Crystal; Symmetry; System; Theory; Remark; Result; lab value
Pb3SSe2; P21/m; (100) surface, 14.8 Å film; vdW-DF-C09; -; ionization energy 4.74 eV; -
MnFe3N4; I-42m, #121; -; r²SCAN; -; density of states within about 0.4 eV of the Fermi level 0.713 states/eV per atom; -
Ru2BiO6; P-31m; -; GGA-PBEsol; -; lowest optical phonon at the zone centre (negative if imaginary) -32.44 cm⁻¹; -
Hf4S4Te3Se; -; 2D slab; rev-vdW-DF2; doubtful: it includes the strain energy of another functional's geometry; formation energy -1.25 eV per atom; -
CoPt3Ni3; Imm2, #44; (010) facet, 3.6 Å thick film; r²SCAN; -; calculated band gap 0.00 eV; -
CoPt3; Pm-3m; Ti substituting for Pt, 1 in 24; PBEsol+DMFT; -; "largest lasting moment of a d shell in the paramagnet 1.709 μB; largest instantaneous moment of a d shell 1.946 μB"; -
Ba2Al7Ge; P-4m2, #115; Pb(Al) defect (site 3 of 5), substituted fraction x = 1/28; GGA-PBEsol; -; substitution energy 0.23 eV; -
rhombohedral Sb; -; Pt(Sb) defect, substituted fraction x = 1/32; GGA-PBEsol; -; density of states within about 0.4 eV of the Fermi level 0.382 states/eV per atom; -
LaRh2B2N; I4/mmm, #139; -; r2SCAN-L; doubtful: it includes the strain energy of another functional's geometry; formation energy -1.00 eV per atom; -
Ta4NbTe4; I4/m, #87; -; GGA-PBEsol; -; "density 11.63 g/cm³; mean distance to the nearest neighbour 2.781 Å; lattice constant a 10.20 Å; lattice constant c 3.646 Å; mean distance from Nb to its 7 nearest neighbours 2.903 Å; mean distance from Ta to its 7 nearest neighbours 2.831 Å"; -
Sc2IrPt; Cmmm, #65; neutral V(Ir) defect, 32-atom cell, chemical potentials of the pure elements; HSE; doubtful: it includes the strain energy of another functional's geometry; formation energy 1.88 eV; -
ZrSnTe4; Imma, #74; (110) facet, 11.2 Å thick film; r²SCAN; -; ionization energy 5.53 eV; -
Cd2Hg4S5Te; P3, #143; -; PET-OMat-S (machine-learned potential); -; volume 28.2 Å³ per atom; -
MgC2; P42/mnm; Be substituting for Mg, 25% Be; DD-r2SCANH; doubtful: the cell's symmetry or starting geometry may have kept it from a lower structure; "calculated widest gap near the Fermi level 4.529 eV; calculated gap between filled and empty levels 4.529 eV"; -
Sn3GeSi10; R3m, #160; neutral V(Sn) defect (site 1 of 3), 42-atom cell, chemical potentials of the pure elements; TM; doubtful: it includes the strain energy of another functional's geometry; formation energy 1.71 eV; -
CaMnGe2O7; C2; Pb substituting for Ge, 1 in 6; DFT-LDA; doubtful: it includes the strain energy of another functional's geometry; substitution energy 3.40 eV; -
La3RhNi2Sn3; P-62m, #189; (10-10) facet, 6.4 Å thick film; GGA-PBEsol; -; surface energy 1.25 J/m²; -
Ba6IrO2; C2/m, #12; -; GGA-PBEsol; -; density of states within about 0.4 eV of the Fermi level 0.667 states/eV per atom; -
Ba2Mn2Al5In; I4/mmm, #139; -; HSE; -; formation energy 0.15 eV per atom; -
gamma-TaNO; -; Re(Ta) defect (next to 3 N and 3 O), substituted fraction x = 1/12; GGA-PBEsol; doubtful: it relaxed to a cell whose proportions differ from the given one's by over 8%; "calculated widest gap near the Fermi level 1.761 eV; calculated gap between filled and empty levels 0.097 eV"; undoped TaNO (C2/m): band gap 2.03 eV (powder, optical)
W2SeTe3; P-6m2; -; Hartree-Fock; doubtful: the k-mesh, or the interpolation on it, may be too coarse; "calculated widest gap near the Fermi level 1.655 eV; calculated gap between filled and empty levels 1.655 eV"; -
W2V2S5Te3; P3m1, #156; -; PBEsol+DMFT; -; "largest lasting moment of a d shell in the paramagnet 0.667 μB; largest instantaneous moment of a d shell 1.937 μB"; -
CdZn6O7; C2, #5; -; DD-r2SCANH; -; "calculated widest gap near the Fermi level 2.618 eV; calculated gap between filled and empty levels 2.618 eV"; -
L12 Ni3Ge; -; Au(Ni) defect, 16.7% Au doping; HSE; -; density of states within about 0.4 eV of the Fermi level 0.343 states/eV per atom; -
Na2Lu2S3O; C2; -; PET-OMAD-S+D3(BJ) (machine-learned potential); doubtful: the cell's symmetry or starting geometry may have kept it from a lower structure; energy of mixing from NaLuO2 and NaLuS2 in the I41/amd structure 54.42 meV/atom; -
CaNiGa2; Cmcm, #63; (001) facet, 17.2 Å thick film; r2SCAN+rVV10; -; surface energy 1.45 J/m²; -
Ag4Al3; Immm, #71; (100) facet, 7.6 Å thick film; r2SCAN+SOC; -; density of states within about 0.2 eV of the Fermi level 0.289 states/eV per atom; -
BaMoFeP2; I-4m2, #119; (100) facet, 5.8 Å thick film; SevenNet-l3i5 (machine-learned potential); -; surface energy 1.01 J/m²; -
Mg3Y2Co2; Cmmm, #65; (100) facet, 7.4 Å thick film; HSE; -; density of states within about 0.2 eV of the Fermi level 0.546 states/eV per atom; -
MgCd3Zn2S6; P31m, #157; (10-10) facet, 6.0 Å thick film; EV93; -; electron affinity 3.16 eV; -
Yb3Co; Pnma; (100) surface, 7.1 Å film; r2SCAN+rVV10; doubtful: it includes the strain energy of another functional's geometry; surface energy 0.95 J/m²; -
Mg4CuO5; I4/mmm; (110) surface, 8.4 Å film; DFT-LDA; doubtful: it includes the strain energy of another functional's geometry; surface energy 1.24 J/m²; -